{"compound": "K2I2BrCl", "space_group": "#1", "method": "HSE06 hybrid DFT", "calculated bandgap energy [eV]": 2.90}
{"compound": "RbH2PO3S", "space_group": "Cm", "method": "HSE06 hybrid DFT", "E_f [eV atom⁻¹]": -1.62}
{"compound": "vanadium tungsten nitride (VW2N3)", "space_group": "#190", "method": "revTPSS", "remark": "doubtful: it includes the strain energy of another functional's geometry", "energy relative to the composition-weighted average of WN and VN in their P-6m2 forms [meV per atom]": -75.37}
{"compound": "HgZn5S4Te2", "space_group": "#146", "system": "[11-20]–[0001] shear strain: +1.5%", "method": "HSE06 hybrid DFT", "lowest zone-centre optic mode frequency (negative when imaginary) [cm^-1]": 42.44}
{"compound": "antiperovskite Co3ZnC", "method": "r2SCAN+SOC", "net magnetization [μB per atom]": 0.75}
{"compound": "P", "space_group": "P-3m1", "method": "optPBE-vdW", "volume per atom [A^3/atom]": 22.6, "expt.": "P (Cmce): volume = 19.03 Å³/atom (293 K, diffraction)"}
{"compound": "Cu-Sn compound Cu5Sn", "space_group": "#5", "method": "DFT (PBEsol)", "mean bond length between the Cu site and its 12 nearest neighbours [Å]": 2.635}
{"compound": "titanium silicide (TiSi2)", "space_group": "#63", "system": "using the ZrSi2 cell parameters", "method": "DFT-LDA", "near-Fermi-level density of states (DOS, window half-width ≈ 0.2 eV) [states/eV per atom]": 0.357}
{"compound": "sodium indium gallium sulfide (NaInGa2S4)", "space_group": "#87", "method": "HISS", "electron effective mass [m_e]": 0.52}
{"compound": "Fr2NbSeCl5", "space_group": "I4mm", "method": "HSE06 hybrid DFT", "electron effective mass [m_e]": 2.45}
{"compound": "barium gold zinc silicide (BaAuZn2Si)", "space_group": "#107", "method": "HSEsol", "calculated bandgap energy [eV]": 0.00}
{"compound": "SrScSb", "space_group": "I4/mmm", "method": "DFT (PBEsol)", "volume per atom [A^3/atom]": 29.2}
{"compound": "LuZrF6", "space_group": "Fm-3m", "method": "SCAN", "near-Fermi-level density of states (DOS, window half-width ≈ 0.2 eV) [states/eV per atom]": 1.125}
{"compound": "strontium calcium silver antimonide (SrCaAgSb)", "space_group": "#216", "method": "DFT (PBEsol)", "polycrystalline P-wave velocity [km/s]": 3.759, "isotropic aggregate VS [km/s]": 2.179, "θD from the mean sound velocity [K]": 237.7}
{"compound": "magnesium cadmium zinc selenide (MgCdZnSe3)", "space_group": "#1", "method": "GW (G0W0 from PBE)", "calculated bandgap energy [eV]": 2.48}
{"compound": "potassium sodium indium iodide (K2NaInI4)", "space_group": "#10", "method": "PET-OMAD-S (machine-learned potential)", "volume per atom [A^3/atom]": 39.8}